DFT-PBE predicts that ordered Sn₀.₂₅Ge₀.₂₅Si₀.₅O₂ [Pm] (at a pressure of 7.5 GPa) has a V/N of 9 Å^3/atom.
DFT (r2SCAN) gives Ti₄VCN₄ [Immm] (-1.6% equibiaxial strain in (001)) a V/N of 9 Å^3/atom.
PET-OMat-S (machine-learned potential) gives ordered In₀.₇₅Al₀.₂₅N [Pm] (+1.5% equibiaxial strain in (100)) a V/N of 15 Å^3/atom.
DFT-PBE predicts that K₂ZrWO₆ [P4/mmm] has a V/N of 14 Å^3/atom.
DFT-PBEsol gives ordered Sn₀.₂₅Ge₀.₇₅Se [Pm] a V/N of 23 Å^3/atom.
Experiment gives Ba2PbO4 (I4/mmm) a volume of 17.53 Å³/atom (diffraction). DFT-PBE predicts that barium orthoplumbate [Pbam] has a V/N of 18 Å^3/atom.
When BaZnF4 (Cmc21) is measured, the volume is 14.83 Å³/atom (150 K, diffraction). SevenNet-0 (machine-learned potential) gives barium zinc fluoride [R3̄m] a V/N of 16 Å^3/atom.
DFT-PBE predicts that Ba₂SnTiO₆ [P4/mmm] (-1.6% equibiaxial strain in (001)) has a V/N of 14 Å^3/atom.
Experimentally, Li3OBr (Pm-3m) has a volume of 13.35 Å³/atom (diffraction). PBE+D3 gives antiperovskite lithium oxybromide [Pm3̄m] a V/N of 12 Å^3/atom.
DFT-PBEsol predicts that ordered Cd₀.₂₅Zn₀.₇₅Te [Pm] has a V/N of 29 Å^3/atom.
PET-OMat-S (machine-learned potential) predicts that Mg₂Ag₃In₃ [P6̄m2] (-1.2% equibiaxial strain in (0001)) has a V/N of 21 Å^3/atom.
PET-MAD-S 1.6 (machine-learned potential) predicts that Ta₃WC₄ [P2/m] has a V/N of 11 Å^3/atom.
DFT (r2SCAN) gives zinc-blende AlP [F-43m] (+2% biaxial strain in the (001) plane) a V/N of 21 Å^3/atom.
DFT-PBE gives RuNiAl₃ [I4mm] (at a pressure of 5 GPa) a V/N of 13 Å^3/atom.
SevenNet-0 (machine-learned potential) gives LaLuAl₂O₆ [I4̄2m] a V/N of 11 Å^3/atom.
DFT-PBEsol predicts that sodium lanthanum titanate [P4/mmm] (ε_[010] = -2.4%, uniaxial) has a V/N of 11 Å^3/atom.
Measurements on Ti (Im-3m) find a volume of 17.68 Å³/atom (298 K, diffraction). WC gives titanium [Im3̄m] a V/N of 16 Å^3/atom.
WC gives LaNiSi [I41md] (-3% biaxial strain in the (001) plane) a V/N of 19 Å^3/atom.
DFT-PBEsol gives WIr₃O₈ [R3̄] a V/N of 10 Å^3/atom.
DFT-PBEsol gives In3Al3PSb5 [Pm] a V/N of 30 Å^3/atom.
DFT-PBE gives Mo₃InSe₃ [P6₃/m] (ε_[112̄0] = -1.5%, uniaxial) a V/N of 23 Å^3/atom.
PBE+U gives Li3Mn8O16 [P-4m2] a V/N of 11 Å^3/atom.
MACE-MPA-0 (machine-learned potential) gives ordered SrZr₀.₅Ti₀.₅O₃ [I4/m] a V/N of 13 Å^3/atom.
rigid-ion Morse (force field) gives Mg2Zn3O5 [Cm] (-1.5% biaxial strain in the (001) plane) a V/N of 12 Å^3/atom.
SevenNet-0 (machine-learned potential) gives RbNaHI [P4mm] a V/N of 35 Å^3/atom.
PBE+D3(BJ) gives ordered Hf₀.₅Zr₀.₅SSe [Pm] (ε_[010] = +2.4%, uniaxial) a V/N of 23 Å^3/atom.
Measurements on unstrained HfSiO4 (I41/amd) find a volume of 10.73 Å³/atom (diffraction). SevenNet-0 (machine-learned potential) gives hafnium silicate [P6̄m2] (+2% equibiaxial strain in (101̄0)) a V/N of 24 Å^3/atom.
DFT (LDA) gives Mn₂FePt₃ [Cmmm] a V/N of 13 Å^3/atom.
As measured, unstrained GaN (P63mc) has a volume of 11.52 Å³/atom (diffraction). PET-OMat-S+D3(BJ) (machine-learned potential) gives wurtzite gallium nitride (ε_[112̄0] = -0.5%, uniaxial) a V/N of 11 Å^3/atom.
Experimentally, unstrained Mo2CoS4 (C2/m) has a volume of 15.82 Å³/atom (diffraction). DFT-PBE gives Mo2CoS4 [C2/m] (+1% biaxial strain in the (010) plane) a V/N of 15 Å^3/atom.
vdW-DF gives ThCr2Si2-type LaPd₂As₂ a V/N of 21 Å^3/atom.
Experiment gives Ni3TeO6 (R3) a volume of 10.37 Å³/atom (292 K, diffraction). DFT-PBEsol predicts that nickel orthotellurate [R3] (collinear AFM, moments changing sign from one (101̄0) plane to the next) has a V/N of 10 Å^3/atom.